DFT results

[DFT-PBEsol] orthorhombic Ca2Si (Pnma): longest distance from Ca to its first shell of neighbours = 3.208 Å
[PBE+U] trigonal NaHgNiF₆ (P3̄1c): volume = 13.9 Å³ per atom
[DFT-PBEsol] hexagonal PdNi₂ (P6₃/mmc): density of states within about 0.2 eV of the Fermi level = 2.001 states/eV per atom, spin polarisation near the Fermi level = -71.82 %, largest spin moment on one atom = 0.686 μB
[DFT-r2SCAN] hexagonal TaNb₂N₃ (P6̄m2): density of states within about 0.2 eV of the Fermi level = 0.064 states/eV per atom
[SevenNet-0 (machine-learned potential)] rhombohedral Na₂Li₂TeSe (R3m): lowest optical phonon at the zone centre (negative if imaginary) = 57.53 cm⁻¹
[DFT-PBE] R8 Si (R-3): bulk modulus = 80 GPa [expt.: bulk modulus = 108 GPa (Si-XII (r8), pressure derivative fixed at 5, compression)]
[rev-vdW-DF2] trigonal GeBi₄Te₇ (P3̄m1), pressurized to 1 GPa: hole mass (harmonic mean over directions) = 0.062 m_e
[r²SCAN+D3(BJ)-ATM] orthorhombic silver aluminum telluride (AgAlTe₂) (Amm2): volume = 27.4 Å³ per atom [expt.: AgAlTe2 (I-42d): volume = 29.31 Å³/atom (diffraction)]
[revPBE] c-boron nitride, pressurized to 6 GPa: volume = 5.9 Å³ per atom [expt.: BN (F-43m) at ambient pressure: volume = 5.91 Å³/atom (diffraction)]
[DFT-PBE] trigonal Cd₂ZnSeTe₂ (P3m1) (remark: without LO-TO splitting): top optical phonon = 200 cm⁻¹
[DFT-r2SCAN] YAlN2 (P-6m2) (remark: without LO-TO splitting): top optical phonon = 654 cm⁻¹
[SevenNet-0 (machine-learned potential)] tetragonal CaPbZr₂O₆ (P4mm) (remark: without LO-TO splitting): top optical phonon = 768 cm⁻¹
[PET-OMat-S (machine-learned potential)] Cr3MnS4 (P2/m) (remark: not the ground state): energy of formation = -0.51 eV per atom
[PET-OMat-S (machine-learned potential)] Fe2CoPt (R3m): lowest optical phonon at the zone centre (negative if imaginary) = 52.94 cm⁻¹
[DFT-PBEsol] orthorhombic Ga₂B₂N₃P (Amm2): lattice constant a = 3.011 Å, lattice constant b = 5.925 Å, lattice constant c = 9.057 Å, density = 4.810 g/cm³, mean distance to the nearest neighbour = 1.758 Å
[WC] orthorhombic Tl₂Ga₂SeTe₃ (Cmmm) (remark: doubtful: it includes the strain energy of another functional's geometry): energy of formation = -0.37 eV per atom
[DFT-PBEsol] monoclinic Ge₅Si₇ (Cm), under biaxial strain of +1% in the (001) plane: mean electron mass = 0.27 electron masses
[Stillinger-Weber (force field)] orthorhombic CdHgSSe (Pmm2), under biaxial strain of +2.4% in the (001) plane: energy relative to the unstrained cell = 7.946 meV/atom, mean in-plane stress, positive in tension = 1.964 GPa
[PET-OMat-S (machine-learned potential)] Ga2Al3PSb4 (R3m), +1% biaxial strain in the (0001) plane: volume = 28.5 Å³ per atom
[MACE-MPA-0 (machine-learned potential)] tetragonal Rb₂NaSbI₆ (P4/mmm): lowest optical phonon at the zone centre (negative if imaginary) = -55.78 cm⁻¹
[DFT-r2SCAN] orthorhombic FePt₂Pd (Pmmm): net moment = 1.08 μB per atom
[SevenNet-0 (machine-learned potential)] Cd2SnGeO6 (R3): lowest optical phonon at the zone centre (negative if imaginary) = 95.76 cm⁻¹
[RPBE] cubic gold (Au) (Fm3̄m): bulk modulus = 122 GPa [expt.: bulk modulus = 167 GPa (fcc, commercial purity)]
[SevenNet-0 (machine-learned potential)] Cd2ZnSSe2 (Cm), -2% biaxial strain in the (100) plane: volume = 26.0 Å³ per atom
[DFT-PBE] InAlN2 (P3m1): mean electron mass = 0.14 electron masses
[SevenNet-0 (machine-learned potential)] orthorhombic BaSnHf₂O₆ (Pmm2): shear modulus (Hill average) = 66.46 GPa, Young's modulus (Hill average) = 170.6 GPa, Poisson's ratio (Hill average) = 0.283, longitudinal speed of sound in a polycrystal = 5.249 km/s, transverse speed of sound in a polycrystal = 2.887 km/s, elastic Debye temperature = 390.5 K
[HSE06@PBE] MgCdHf2O6 (Pmn21): computed smallest direct gap = 4.836 eV
[HSE06@PBE] cotunnite-type barium bromide: computed band gap = 5.55 eV
[DFT-PBEsol] PtPdGeSi (Pm): mean distance from the Pd site to its 10 nearest neighbours = 2.692 Å
[DFT-PBEsol] monoclinic Pb₂ZrGeN₄ (Cm), pressurized to 10 GPa: lattice constant a = 9.378 Å, lattice constant b = 5.719 Å, lattice constant c = 5.309 Å, density = 8.938 g/cm³, mean distance to the nearest neighbour = 1.965 Å, shortest distance from Ge to its first shell of neighbours = 1.811 Å
[rigid-ion Morse (force field)] rhombohedral ordered Mg₀.₇₅Zn₀.₂₅O (R3m), under biaxial strain of -1% in the (0001) plane: energy relative to the unstrained cell = 2.285 meV/atom, mean in-plane stress, positive in tension = -3.929 GPa
[DFT-PBEsol] trigonal AuCu₂I₃ (P3m1): volume = 28.1 Å³ per atom